Crystal & Space group & System & expt. & Functional & Remark & Computed bandgap [eV] \\
\hline
Mo$_4$W$_5$ & C2/m & biaxially strained by -3% in the (001) plane & - & TM & - & 0.00 \\
BaGa$_2$O$_4$ & Pnma & - & - & GW (G0W0 from PBE) & - & 3.67 \\
Rh4InAl3 & P4/mmm & -2% biaxial strain in the (001) plane & - & AM05 & - & 0.00 \\
Ni$_3$PdTe$_8$ & C2/m & - & - & hybrid DFT (HSE06) & - & 0.00 \\
Cl$_2$Ge$_3$H$_{10}$N$_2$O$_4$ & P$\bar{1}$ & - & - & TASK & - & 5.30 \\
Ir$_7$Ni & Fm$\bar{3}$m & uniaxially strained by +1.5% along [110] & - & PBEsol+DMFT & - & 0.00 \\
Cl$_5$STl$_2$V & I4mm & keeping the Tl$_2$TaSCl$_5$ lattice & - & DD-RSH-CAM & - & 3.18 \\
As$_2$In$_7$N$_3$Sb$_2$ & P1 & - & - & hybrid DFT (HSE06) & - & 0.00 \\
NiPt$_2$Si$_2$ & P3m1 & - & - & LAK & - & 0.00 \\
4Hc-TaSe2 & P63mc & +0.5% biaxial strain in the (0001) plane & unstrained TaSe2 (P63/mmc): band gap 0 eV (a metal, no gap) & DFT (r2SCAN) & - & 0.00 \\
MgGaInSe2STe & P1 & - & - & revTPSS & - & 1.60 \\
Rb$_{2}$O$_{8}$IBr & No. 119 & under an applied pressure of 10 GPa & - & hybrid DFT (HSE06) & - & 4.75 \\
HfSe$_6$TiZr & P312 & biaxially strained by +0.5% in the (0001) plane & - & HSE06+D3 & - & 0.77 \\
AsS$_2$Sb$_2$ & C2/m & biaxially strained by +2.25% in the (001) plane & - & r2SCAN+D3(BJ) & - & 0.27 \\
cubic TiS2 & Fd-3m & +2% biaxial strain in the (110) plane & unstrained TiS2 (C6, P-3m1): optical gap 0.7 eV (298 K, Ti1+xS2, x near 0) & LDA+U & - & 0.00 \\
Al$_2$FeIr$_2$MnZr$_2$ & P$\bar{4}$m2 & - & - & DFT-PBEsol & - & 0.00 \\
BaGaPd$_2$ & R$\bar{3}$m & biaxially strained by -1% in the (0001) plane & - & DFT-PBEsol & - & 0.00 \\
HfPdCu & I4mm & -0.5% biaxial strain in the (110) plane & - & r2SCAN+D3(BJ)-ATM & - & 0.00 \\
Mg2Ag3PdAl4 & P1 & +0.8% uniaxial strain along [100] & - & rMS-RPBEl & - & 0.00 \\
Ba$_4$SbSe$_8$Y & Cmmm & - & - & hybrid DFT (HSE06) & - & 0.34 \\
Cl$_6$GaSc & C2 & - & - & GW (G0W0 from HSE06) & - & 6.51 \\
MnSn$_2$TiY & I$\bar{4}$m2 & - & - & AM05 & doubtful & 0.00 \\
AgCuHgHfS4 & I-4 & - & - & hybrid DFT (HSE06) & - & 1.62 \\
Te$_2$V & P6$_3$mc & biaxially strained by +2.25% in the (0001) plane & - & BEEF-vdW & - & 0.00 \\